r²SCAN gives CrNbN (P4/nmm) a magnetization M of 0.00 μ_B/atom.

r²SCAN gives Mg4ScPS4 (I4/m) a formation energy from the elements of -1.62 eV atom⁻¹.

r2SCAN+rVV10 gives UReO6 (P2_1/c) a formation energy from the elements of -2.37 eV atom⁻¹.

r²SCAN gives Hf2W4Co6Si (R-3m) a ρ_calc of 14.30 g/cm³, an energy above the convex hull of competing phases of 98 meV atom⁻¹, a cohesive energy per atom of 6.15 eV atom⁻¹ and an electronic DOS g(E_F) of 0.59 per eV per atom.

r²SCAN gives Fe12ThO20 (F23) a volume per atom of 14.5 Å³/atom.

r²SCAN predicts that Mo3Ge2 (I4/mcm) has a formation energy from the elements of -0.07 eV atom⁻¹.

r2SCAN+U gives MnInMoO4 (Imma) a maximum magnetic moment on an individual atom of 4.11 μB, a magnetization of 0.00 T and a FM stabilisation energy against the most favourable competing order of -63 meV per magnetic atom.

r2SCAN+rVV10 predicts that SrB2O3(OH)2 (P2/c) has a volume per atom of 8.9 Å³/atom.

r2SCAN+rVV10 predicts that Cu2O(SeO3) (P-1) has a formation energy from the elements of -0.79 eV atom⁻¹.

HSE06 fit to orders, Monte Carlo gives GeTcO4 (I4_1md) (transition: Néel) a T_N from exchange constants fitted to HSE06 energies of spin configurations of 185 K.

r²SCAN predicts that LaGaMoO6 (P2_1/m) has a formation energy from the elements of -2.60 eV atom⁻¹.

r²SCAN predicts that CoAl3 (C2/m) has a magnetization M of 0.00 μ_B/atom.

r²SCAN predicts that Y3TiPd4Sb4 (P-43m) (remark: the magnetic order is undecided) has a maximum magnetic moment on an individual atom of 0.77 μB, a magnetization of 0.00 T, a Fermi-level spin polarization magnitude of 0.00 % and a FM stabilisation energy against the most favourable competing order of -3 meV per magnetic atom.

r2SCAN+U gives HfMoO4 (P2_1/c) a formation energy from the elements of -2.95 eV atom⁻¹.

When Sr2CuO3 (Immm) is measured, the volume is 14.54 Å³/atom (diffraction). r²SCAN predicts that Sr2CuO3 (Immm) has a volume per atom of 14.5 Å³/atom.

r2SCAN+U gives TlFeO2 (P2_1) a ρ_calc of 6.69 g/cm³ and an energy above the convex hull of competing phases of 52 meV atom⁻¹.

HSE06 gives NaCuSn2F10·2H2O (P1) a theoretical minimum direct energy gap of 1.97 eV and a theoretical E_g^SOC of 1.82 eV.

r²SCAN gives LiZr2Co4Pd2In3 (Immm) a bulk modulus B_0 of 119 GPa.

In the lab, TlInSe2 (I4/mcm) shows a band gap of 1.22 eV (single crystal, 300 K, indirect). GW (G0W0 from r2SCAN) gives TlInSe2 (I4/mcm) (start: r²SCAN) a theoretical E_gap of 1.39 eV.

r²SCAN gives GdRuO3 (Cmcm) a magnetization M of 0.00 μ_B/atom.

PBEsol predicts that MgCrN2 (R-3m) has a formation energy from the elements of -0.74 eV atom⁻¹.

r2SCAN+DMFT at 600 K with a fixed double counting, paramagnetic gives ZrNb3Mn4Sb4 (P-43m) (double counting: fixed, bands: r2scan, kelvin: 600) an E_g (DMFT, paramagnetic) of 0.0 eV, a maximum persistent local magnetic moment along one axis in the paramagnetic state (DMFT) of 1.19 μB and a maximum instantaneous local moment along a single axis (DMFT) of 2.15 μB.

r²SCAN gives TiFe2 (P6_3/mmc) a volume per atom of 13.3 Å³/atom.

PET-MAD, harmonic, on a structure that the potential relaxed and DFT didn't predicts that Ga2O2(SeO3) (P-1) has a MLIP-predicted lowest ω_opt(Γ) (< 0 if imaginary) of 50 cm-1, a maximum phonon frequency at Γ from a machine-learned interatomic potential (no NAC) of 850 cm-1, a minimum phonon frequency over cell-doubling q-points with a machine-learned interatomic potential (negative values denote imaginary frequencies) of 36 cm-1, a most negative phonon frequency (MLIP, 0 if no imaginary modes) of 0 cm-1, a maximum phonon frequency (machine-learning potential) of 877 cm-1 and a MLIP-predicted mean phonon wavenumber of 375 cm-1.